DFT results

We ran DFT (r2SCAN) on monoclinic Ir2NP3 (P2_1) and found that its volume is 13.9 Å³ per atom. We ran PBE0 on rutile hafnium oxide and found that its volume is 12.6 Å³ per atom. As measured, HfO2 (P21/c) has a volume of 11.53 Å³/atom (diffraction). We ran DFT (PBEsol) on rhombohedral BaISbSr (R3m) and found that its volume is 41.2 Å³ per atom. When monoclinic Pd3SeTe3 (Cm) is calculated with DFT (PBEsol), the volume is 21.8 Å³ per atom. When monoclinic Al2BaNb2O10Sr (C2) is calculated with DFT (PBEsol), the volume is 13.6 Å³ per atom. We ran r2SCAN-L on cubic HfIr2Mg (Fm-3m) and found that its volume is 16.1 Å³ per atom. We ran MACE-MPA-0 (machine-learned potential) on orthorhombic Al5Co6Ta (Cmmm) and found that its volume is 12.1 Å³ per atom. When monoclinic AuInSTe (Cm) is calculated with hybrid DFT (HSE06), the volume is 29.6 Å³ per atom. We ran DFT (PBEsol) on monoclinic Au3Cu7 (C2/m) and found that its volume is 13.1 Å³ per atom. When orthorhombic B2Fe2Ni (Immm) is calculated with DFT (PBEsol), the volume is 8.4 Å³ per atom. When tetragonal HfN5Ti2V2 (I4/mmm) is calculated with MACE-MPA-0 (machine-learned potential), the volume is 9.8 Å³ per atom. When monoclinic Br4F2NbRb2 (C2/m) is calculated with DFT (PBEsol), the volume is 29.1 Å³ per atom. We ran MACE-MPA-0 (machine-learned potential) on cubic MnRuVZn (F-43m) and found that its volume is 13.4 Å³ per atom. When monoclinic FeOsRu2Ta12 (Cm) is calculated with optPBE-vdW, the volume is 16.9 Å³ per atom. We ran DFT (PBEsol) on orthorhombic Cd3LaMg2 (Amm2) and found that its volume is 23.8 Å³ per atom. When tetragonal Fe2Pt3W (P4/mmm) is calculated with DFT (PBEsol), the volume is 14.0 Å³ per atom. We ran SevenNet-l3i5 (machine-learned potential) on monoclinic FeSc4Te (C2/c) and found that its volume is 21.5 Å³ per atom. When monoclinic Ca5Pt2 (C2/c) is calculated with DFT (PBEsol), the volume is 28.0 Å³ per atom. When Nb5W4Al (P4/mmm) is calculated with DFT (PBEsol), the volume is 16.5 Å³ per atom. When monoclinic Bi2O7Si2 (C2/m) is calculated with BEEF-vdW, the volume is 14.5 Å³ per atom. We ran DFT (r2SCAN) on orthorhombic BaCu6O8Sr (Immm) and found that its volume is 14.1 Å³ per atom. We ran GFN1-xTB (tight binding) on tetragonal Pb4SSeTe2 (I4/mmm) and found that its volume is 27.5 Å³ per atom. When orthorhombic Ge2PbSe3 (Cmcm) is calculated with HSE12s, the volume is 24.9 Å³ per atom. We ran DFT (LDA) on orthorhombic ordered PbTe0.5Se0.5 (Pmmm) and found that its volume is 29.6 Å³ per atom. When Y6AsBi2Sb3 (C2) is calculated with SevenNet-l3i5 (machine-learned potential), the volume is 29.8 Å³ per atom. We ran PET-OMat-S (machine-learned potential) on tetragonal AgBa5Zn4 (P4/mmm) and found that its volume is 35.1 Å³ per atom. When orthorhombic AsIn5PSb3 (Imm2) is calculated with DFT (r2SCAN), the volume is 31.8 Å³ per atom. When cubic AgCo4Nb (F-43m) is calculated with DFT (PBEsol), the volume is 12.1 Å³ per atom. We ran DFT (r2SCAN) on cubic H2Na6SeTe (Fm-3m) and found that its volume is 19.7 Å³ per atom. We ran DFT (PBEsol) on tetragonal ordered Hf0.5Zr0.5Au (P4mm) and found that its volume is 19.1 Å³ per atom. We ran MACE-MPA-0 (machine-learned potential) on rhombohedral FeLiO6Ti2 (R3) (remark: not the ground state) and found that its volume is 10.4 Å³ per atom. We ran DFT (PBEsol) on cubic Bi3Ga (Pm-3m) and found that its volume is 28.0 Å³ per atom.